According to SevenNet-l3i5 (machine-learned potential), Hf<sub>3</sub>ScP<sub>4</sub> (P3m1) has a bulk elastic modulus of 133 GPa.
At the PBEsol level, Heusler HfPd<sub>2</sub>Al (Fm-3m) shows an average DOS within approximately ±0.4 eV of the Fermi level of 0.549 states/eV per atom.
At the PET-OMAD-S (machine-learned potential) level, TaNbAs2 (Pc) shows a speed of sound (shear waves, polycrystal) of 2.839 km/s and a θ<sub>D</sub> from elastic constants of 365.6 K.
At the AM05 level, Y<sub>2</sub>NiZnSi<sub>2</sub> (Pmm2) (at 10 gigapascals) (remark: doubtful: it relaxed to a cell whose proportions differ from the given one's by over 8%) shows a computed energy gap of 0.00 eV.
At the LDA level, Mg2Zn3S4Se (R3m) shows a ΔE<sub>f</sub> of -1.07 eV atom⁻¹.
According to PBEsol, YSi<sub>2</sub>TaO<sub>8</sub> (I-4m2) has a mean atomic volume of 11.0 A^3/atom.
According to evGW0@PBEsol, SrScF<sub>5</sub> (P-1) has a computed minimum direct energy gap of 11.12 eV.
At the SCAN0 level, MgVBr<sub>4</sub> (P2/m) shows a maximum spin magnetic moment on a single atom of 2.696 Bohr magnetons.
Experiment gives CuInS2 (I-42d) a highest zone-centre phonon of 328 cm⁻¹ (infrared spectroscopy). According to PBEsol, CuAu-ordered copper indium sulfide (P-4m2) (remark: without LO-TO splitting) has a highest optical phonon frequency at Γ of 304 cm-1.
According to MACE-MPA-0+D3(BJ) (machine-learned potential), ScOBr (C2/m) has a ΔE<sub>f</sub> of -3.02 eV atom⁻¹.
At the LDA level, KSc<sub>2</sub>BiO<sub>6</sub> (R3) (at 8 gigapascals) shows a mean atomic volume of 12.2 A^3/atom.
According to PBEsol, CaLaNiCu (Amm2) has a mean atomic volume of 22.2 A^3/atom.
At the LDA level, RuCd<sub>2</sub> (P4/mmm) (remark: without LO-TO splitting) shows a highest optical phonon frequency at Γ of 243 cm-1.
At the HSE06 level, Nb2AuC (R-3m) shows a wavenumber of the lowest-lying optical phonon at the Brillouin zone centre (negative if imaginary) of 75.29 cm-1.
At the PBEsol level, WGe5C6 (C222) shows a mean atomic volume of 12.3 A^3/atom.
According to PBEsol, Au<sub>3</sub>CuAg<sub>2</sub> (C2/m) (uniaxial [010] strain of +3%) has a mean atomic volume of 16.0 A^3/atom.